Calculations on MgAl7 [P-6m2] with r2SCAN meta-GGA yield a mean density of states in a window of roughly ±0.4 eV centred on EF of 0.350 states/eV per atom.
With DFT (PBE), we obtain for 9R Li [R-3m] a mean density of states in a window of roughly ±0.4 eV centred on EF of 0.472 states/eV per atom, an unscreened plasma energy averaged over polarisation directions of 6.508 eV, an intraband plasma frequency ωp (E ∥ ab) of 6.428 eV, a c-axis unscreened plasma energy of 6.666 eV, a mean ρ0 × λ over crystal directions of 9.626 10⁻¹⁶ Ω m² and a resistivity–mean free path product in the basal plane of 9.745 10⁻¹⁶ Ω m². In experiments on Li (Im-3m), the plasma energy is 6.4 eV (Drude fit to optical data).
Calculations on face-centered cubic La with r2SCAN meta-GGA yield a mean density of states in a window of roughly ±0.4 eV centred on EF of 1.639 states/eV per atom.
Calculations on bcc Ta with r2SCAN meta-GGA yield a mean density of states in a window of roughly ±0.4 eV centred on EF of 1.236 states/eV per atom, an unscreened plasma energy averaged over polarisation directions of 8.829 eV and a mean ρ0 × λ over crystal directions of 4.344 10⁻¹⁶ Ω m². As measured, it has a plasma energy of 6.2 eV.
With r²SCAN+D4, we obtain for CaLa3 [Pm-3m] a mean density of states in a window of roughly ±0.4 eV centred on EF of 1.562 states/eV per atom and a ΔH_mix from the Fm-3m end members Ca and La of 83.79 meV/atom.
Calculations on TaAl5 [P6322] with DFT (PBEsol) yield a mean density of states in a window of roughly ±0.4 eV centred on EF of 0.526 states/eV per atom, a GH of 67.87 GPa, an isotropic Young's modulus in the Voigt–Reuss–Hill (VRH) scheme of 170.2 GPa, an elastic stiffness constant C11 of 185.8 GPa, an elastic stiffness constant C12 of 64.88 GPa and an elastic stiffness constant C13 of 80.22 GPa.
Calculations on TiSi2 [I4/mcm] with DFT-LDA yield a mean density of states in a window of roughly ±0.4 eV centred on EF of 0.912 states/eV per atom.
With LDA+SOC, we obtain for ScAu [Pm-3m] a mean density of states in a window of roughly ±0.4 eV centred on EF of 0.907 states/eV per atom.
Calculations on ordered Hf0.5Ti0.5C [P4/mmm] with DFT (PBE) yield a mean density of states in a window of roughly ±0.4 eV centred on EF of 0.163 states/eV per atom and an E_mix (ref. TiC and HfC, both Fm-3m) of 65.14 meV/atom.
Calculations on Ag [Fm-3m] with DFT (PBEsol) yield a mean density of states in a window of roughly ±0.4 eV centred on EF of 0.301 states/eV per atom, a GH of 35.34 GPa, an isotropic Young's modulus in the Voigt–Reuss–Hill (VRH) scheme of 96.41 GPa, an elastic stiffness constant C11 of 142.7 GPa, an elastic stiffness constant C12 of 105.9 GPa and an elastic stiffness constant C44 of 54.61 GPa. When it is measured, the shear modulus is 29 GPa (fcc), the Young's modulus is 79 GPa (polycrystal, 291 K, worked, static or longitudinal vibrations), the C11 is 124 GPa (single crystal, 300 K), the C12 is 89.7 GPa (fcc, single crystal, 298 K) and the C44 is 45.5 GPa (cubic, single crystal, 298 K, adiabatic).
Calculations on LaCd [R-3m] with WC yield a mean density of states in a window of roughly ±0.4 eV centred on EF of 1.125 states/eV per atom.
Calculations on Rh [Fm-3m] with r2SCAN meta-GGA yield a mean density of states in a window of roughly ±0.4 eV centred on EF of 1.341 states/eV per atom.
Calculations on Sn2Si [I41/amd] with LAK yield a mean density of states in a window of roughly ±0.4 eV centred on EF of 0.371 states/eV per atom.
Calculations on gamma TiAl with DFT (PBE) yield a mean density of states in a window of roughly ±0.4 eV centred on EF of 0.872 states/eV per atom.
Calculations on bcc W with DFT-LDA yield a mean density of states in a window of roughly ±0.4 eV centred on EF of 0.508 states/eV per atom.
Calculations on TiNbC2 [P4/mmm] with DFT (PBE) yield a mean density of states in a window of roughly ±0.4 eV centred on EF of 0.322 states/eV per atom and an E_mix (ref. TiC and NbC, both Fm-3m) of -33.41 meV/atom.